{"formula": "Ba1 N2 Si1", "sg": "I-42d", "case": "+2.4% biaxial strain in (110), no Poisson relaxation", "observed": "unstrained Ba1 N2 Si1 (Cmce): optical gap 4.1 eV (roughly, at an unstated temperature)", "xc": "RS-DDH", "calculated band gap [eV]": 3.42}
{"formula": "Mo2 Ti1", "sg": "Cmcm", "xc": "PBEsol", "remark": "without LO-TO splitting", "top optical phonon [cm-1]": 289}
{"formula": "Ti3Ir2In3", "sg": "P-62m", "xc": "SevenNet-l3i5 (machine-learned potential)", "lowest optical phonon at the zone centre (negative if imaginary) [cm⁻¹]": 48.75}
{"formula": "Ir1 Mg1 Rh1 Sc1", "sg": "F-43m", "xc": "r2SCAN", "density of states within about 0.2 eV of the Fermi level [states/eV per atom]": 0.394, "mean Fermi velocity [10⁵ m/s]": 8.113, "shear modulus (Hill average) [GPa]": 73.55, "Young's modulus (Hill average) [GPa]": 190.5, "elastic constant C11 [GPa]": 242.1, "elastic constant C12 [GPa]": 111.1}
{"formula": "Au1 Cu1 In2 Se4", "sg": "I-4", "xc": "PBEsol", "volume [Å³/atom]": 25.5}
{"formula": "Co1 Si1 Y1", "sg": "P4/nmm", "xc": "r2SCAN", "remark": "without LO-TO splitting", "top optical phonon [cm-1]": 370}
{"formula": "La1 Mn1 Si1", "sg": "P4/nmm", "xc": "PBEsol+DMFT", "calculated band gap [eV]": 0.00}
{"formula": "Pt1 S6 Se2 Sn3", "sg": "P3m1", "case": "-2.4% [11-20] uniaxial strain", "xc": "vdW-DF-cx", "calculated smallest direct gap [eV]": 1.329}